| Compound | Symmetry | System | experiment | Method | Remark | Result |
|---|---|---|---|---|---|---|
| Ga3TaV4 (100) | Immm | 8.5 Å film | - | HISS | - | near-Fermi-level density of states (DOS, window half-width ≈ 0.2 eV) 0.415 states/eV per atom |
| Al5MoRu6 (001) | Immm | 6.3 Å film | - | vdW-DF3-opt2 | - | work function φ 4.9 eV |
| Al2Cu4Y (101) | I4/mmm | 7.9 Å film | - | PBEsol | doubtful | near-Fermi-level density of states (DOS, window half-width ≈ 0.2 eV) 0.362 states/eV per atom |
| CsLiO4Se (110) | F-43m | 14.4 Å film | - | PBEsol | - | surface energy γ 0.3 J/m² |
| LaMg3Rh8 | Cm | neutral magnesium on the rhodium site (site 2 of 4), 36-atom cell | - | SG4 | - | near-Fermi-level density of states (DOS, window half-width ≈ 0.4 eV) 0.886 states/eV per atom |
| δ-Al3Ni2 | - | aluminum-site iron (11-fold site), 1 in 18 | - | PBEsol+DMFT | - | largest screened d-shell local moment in the paramagnetic phase 2.679 μB; largest instantaneous d-shell magnetic moment 2.883 μB |
| MgZn2SSe2 | I-4m2 | (100) surface, 4.0 Å film | - | HSE06 | - | electron affinity 3.0 eV |
| Al2LaY4 (11-20) | R-3m | 8.0 Å film | - | LDA | - | near-Fermi-level density of states (DOS, window half-width ≈ 0.2 eV) 1.379 states/eV per atom |
| Cd4S3Se | Cm | - | CdSe0.25S0.75 (alloy, P63mc): refractive index 2.32 (film, transmission) | HSE06 | - | threshold energy for strong absorption (10 per micrometer) 3.488 eV; power reflection coefficient at 589 nm 17.99 %; refractive index at a wavelength of 589 nm 2.462; imaginary part of the refractive index at 589 nm 0.151; refractive index at a wavelength of 193 nm 2.732; imaginary part of the refractive index at 193 nm 1.306 |
| Co5Mn | P4/mmm | - | - | PBEsol | doubtful | bulk modulus K 239 GPa |
| SrMg2Zn2 | I4/mmm | (100) surface, 13.3 Å film | - | HSEsol | - | work function φ 3.3 eV |
| Pt3Ag5 | R-3m | Au substituting for Ag (site 1 of 3), 1 in 20 | - | HSE12s | - | near-Fermi-level density of states (DOS, window half-width ≈ 0.4 eV) 0.293 states/eV per atom |